formula & space group & case & method & remark & result & lab value \\
\hline
Ga3PAsSb & Imm2, #44 & - & DFT (PBEsol) & - & E_form -0.23 eV/atom & - \\
Cr3Ge2 & P-6m2, #187 & - & r2SCAN meta-GGA & - & bulk elastic modulus 192 GPa & - \\
MoSeTe & P-6m2, #187 & - & MS2 & - & CBM effective mass 0.69 mₑ & - \\
CuCs3S & P63/mmc, #194 & - & DFT (PBEsol) & without LO-TO splitting & highest-frequency Γ mode without LO–TO splitting 222 cm⁻¹ & - \\
MnRh2Ti & Fm-3m & - & DFT (PBEsol) & - & cell volume per atom 13.9 Å3/atom & - \\
Ca2SnO4 (calcium orthostannate) & P21/c, #14 & - & DFT (PBEsol) & - & bulk elastic modulus 40 GPa & Ca2SnO4 (orthorhombic Pb2PtO4-type, Pbam): bulk modulus 125 GPa (300 K, high-pressure synchrotron powder XRD) \\
Hf3Ni2Si3 & Cmcm & +0.5% biaxial strain in the (001) plane & DFT-LDA & - & d_max from Si to its first coordination shell 2.797 Å & - \\
YAlO3 (yttrium orthoaluminate) & R-3c, #167 & ε_[0001] = -2.4%, uniaxial & PET-OMat-S (machine-learned potential) & without LO-TO splitting & highest-frequency Γ mode without LO–TO splitting 755 cm⁻¹ & - \\
Ta2SiS2 & R-3m & -1.5% biaxial strain in the (0001) plane & PBE+D3(BJ) & - & cell volume per atom 17.9 Å3/atom & - \\
Nb2Hg2O7 & Fd-3m, #227 & (001) plane strained biaxially by +1%, remaining dimensions unchanged & DFT (PBE) & doubtful: it includes the strain energy of another functional's geometry & energy difference ΔE with respect to the unstrained lattice -7.489 meV/atom & - \\
PdCoFe & I4mm, #107 & - & EAM (force field) & without LO-TO splitting & highest-frequency Γ mode without LO–TO splitting 259 cm⁻¹ & - \\
HfSnO4 & Cmmm & +1% biaxial strain in the (001) plane & PET-OMat-S (machine-learned potential) & - & cell volume per atom 12.9 Å3/atom & - \\
Ba4Ti3O10 & Cmce & +2.4% uniaxial strain along [010], other dimensions held & DFT (PBEsol) & - & calculated minimum vertical band gap 1.979 eV & - \\
In3PAsSb & Cm, #8 & ε_[100] = +1.5%, uniaxial & r2SCAN meta-GGA & - & a-axis lattice constant 14.73 Å; unit-cell parameter b 4.366 Å; cell length c 6.167 Å; density 5.309 g/cm³; average nearest-neighbor distance ⟨dNN⟩ 2.629 Å; smallest first-neighbour distance of phosphorus 2.574 Å & - \\
Zn3Mg4O7 & Cm, #8 & - & SevenNet-l3i5 (machine-learned potential) & without LO-TO splitting & highest-frequency Γ mode without LO–TO splitting 542 cm⁻¹ & - \\
Sn2SSe3 & - & sheet & HSE06 hybrid DFT & doubtful & E_vac − E_VBM 6.47 eV & - \\
Ti2HfC3 & P-3m1, #164 & - & DFT-LDA & - & electronic DOS in a window of about ±0.2 eV centered on the Fermi energy 0.152 states/eV per atom & - \\
L12 Rh3Ta & - & - & PET-MAD-S 1.6 (machine-learned potential) & - & modulus of rigidity (Hill average) 143.4 GPa; polycrystalline Young's modulus (Hill) 358.7 GPa; C11 384.4 GPa; C12 167.2 GPa; C44 172.8 GPa; Voigt-Reuss-Hill Poisson ratio ν_VRH 0.251 & - \\
RuMoN2 & P3m1, #156 & - & revPBE & - & calculated band gap 0.00 eV & - \\
SnCu2Ag & F-43m, #216 & - & r2SCAN meta-GGA & - & electronic DOS in a window of about ±0.2 eV centered on the Fermi energy 0.208 states/eV per atom; mean Fermi speed 12.91 10⁵ m/s & - \\
BC2N & Pmm2 & -2.25% biaxial strain in the (100) plane, other dimensions held & HSE06@PBE & - & calculated minimum vertical band gap 3.175 eV & - \\
Si2N2O & Cmc21 & -1.2% uniaxial strain along [100] & DFT-LDA & doubtful & harmonic mean of the directional hole effective masses 2.646 mₑ & - \\
Ba3ZrTi2O9 & P4mm & +1% uniaxial strain along [100] & DFT (PBEsol) & - & cell length c 12.12 Å; density 6.114 g/cm³; average nearest-neighbor distance ⟨dNN⟩ 2.153 Å; smallest first-neighbour distance of oxygen 1.883 Å; d_max from O to its first coordination shell 2.079 Å; mean transverse strain ε_trans -0.303 % & - \\
Ti2SrSnO6 & Amm2, #38 & - & DFT (PBE) & doubtful & harmonic mean of the directional hole effective masses 1.493 mₑ & - \\
Rb2MoO4 (rubidium molybdate) & Fd-3m, #227 & - & DFT (PBEsol) & without LO-TO splitting & highest-frequency Γ mode without LO–TO splitting 882 cm⁻¹ & - \\
HfTi2MoN4 & P3m1 & at 6 GPa & PET-MAD-S 1.6 (machine-learned potential) & - & cell volume per atom 9.8 Å3/atom & - \\
PdBr2 (palladium(II) bromide) & C2/c, #15 & - & DFT-LDA & - & CBM effective mass 0.52 mₑ & - \\
PbK2GeO4 & C2, #5 & - & DFT (PBEsol) & doubtful & harmonic mean of the directional hole effective masses 3.980 mₑ & - \\
Al8YK & C2/m, #12 & - & PET-OMAD-S (machine-learned potential) & - & cell volume per atom 20.9 Å3/atom & - \\
Se (selenium) & P3121, #152 & ε_[0001] = +1.5%, uniaxial & PBEsol+D3(BJ) & - & energy difference ΔE with respect to the unstrained lattice 1.395 meV/atom; stress along the uniaxial loading direction (positive for tension) 1.339 GPa & - \\
SnMgO2 & P21/m & - & PBE+rVV10L & - & calculated band gap 1.66 eV & - \\
SnAu2Eu & Fm-3m, #225 & (110)-plane biaxial strain: -1.2% & DFT (PBEsol) & - & mean Fermi speed 3.201 10⁵ m/s; max. atomic spin moment ms 6.596 Bohr magnetons; energy difference ΔE with respect to the unstrained lattice 2.072 meV/atom; average in-plane stress (tensile positive) -1.290 GPa & - \\